Computed values

| Compound | Symmetry | System | Method | Remark | Calculated energy gap [eV] | measured |
|---|---|---|---|---|---|---|
| ordered Ta₀.₇₅Nb₀.₂₅Se₂ | P3̄m1 | - | HSE06+D3(BJ) | - | 0.00 | - |
| ordered Cd₀.₇₅Zn₀.₂₅Se₀.₇₅Te₀.₂₅ | Cm | (010)-oriented surface, 8.6 Å film | HISS | - | 2.76 | - |
| NbWMo3 | I4mm | (110) surface, 8.9 Å film | HSE03+SOC | - | 0.00 | - |
| intermetallic MgLaZn₂In | I4̄m2 | (100)-oriented surface, 8.8 Å film | MS0 | - | 0.00 | - |
| intermetallic Rh₃Pt | I4/mmm | (100)-oriented surface, 3.8 Å film | vdW-DF-C09 | - | 0.00 | - |
| ordered Ba₀.₂₅Sr₀.₅Ca₀.₂₅S | Cmmm | - | DFT (r2SCAN) | - | 2.66 | - |
| Mg2Zn3Se2Te3 | R3m | (11-20) surface, 6.4 Å film | EV93 | - | 2.21 | - |
| hafnium sulfide (Hf₂S₃) | C2/m | (010)-oriented surface, 15.9 Å film | HSE03 | - | 0.00 | - |
| Tl2LiAgI2Cl2 | Pmm2 | - | BEEF-vdW | - | 2.30 | - |
| ordered In₀.₇₅Ga₀.₂₅P | I4̄2m | (100)-oriented surface, 8.7 Å film | hybrid DFT (HSE06) | - | 1.63 | In0.75Ga0.25P (P63mc): band gap = 1.6 eV (nanostructure, 10 K, photoluminescence assigned to band-to-band emission) |
| BaCrP₂O₇ | P1̄ | - | GW (G₀W₀@r2SCAN) | - | 5.39 | - |
| intermetallic Au₅Ag₂Cu | I4/mmm | - | hybrid DFT (HSE06) | - | 0.00 | - |
| cesium gold phosphide (CsAu₂P) | Cmcm | - | DFT (r2SCAN) | - | 1.23 | - |
| Cu₃PS₂Se₂ | Fmm2 | - | hybrid DFT (HSE06) | - | 1.44 | - |
| intermetallic IrCo | R3̄m | (101̄1)-oriented surface, 4.5 Å film | HSE12 | - | 0.00 | - |
| SrCu₂SiS₄ | I4̄2m | (100)-oriented surface, 15.3 Å film | HSE03 | - | 2.32 | bulk SrCu2SiS4 (trigonal): band gap = 3.4 eV |
| intermetallic Sr₂Ga₃ | Cmcm | - | DFT (LDA) | - | 0.00 | - |
| intermetallic MnAu₂Ga | Fm3̄m | (110)-oriented surface, 4.5 Å film | DFT (PBEsol) | - | 0.00 | - |
| ScV4Ru5 | P4/mmm | (101) surface, 11.8 Å film | hybrid DFT (HSE06) | - | 0.00 | - |
| intermetallic Fe₃Co₂ | I4/mmm | (001)-oriented surface, 14.1 Å film | hybrid DFT (HSE06) | - | 0.00 | - |
| Ni₂BiSbO₈ | Imm2 | - | HISS | doubtful | 1.68 | - |
| magnesium vanadium oxide (MgVO₃) | Cmcm | - | DFT (r2SCAN) | - | 1.81 | - |
| intermetallic Ti₃TaSn₂ | P3̄m1 | (101̄0)-oriented surface, 4.0 Å film | hybrid DFT (HSE06) | - | 0.00 | - |
| rubidium niobium chloride (Rb₂NbCl₆) | Fm3̄m | (111)-oriented surface, 23.0 Å film | rMS-RPBEl | - | 0.00 | - |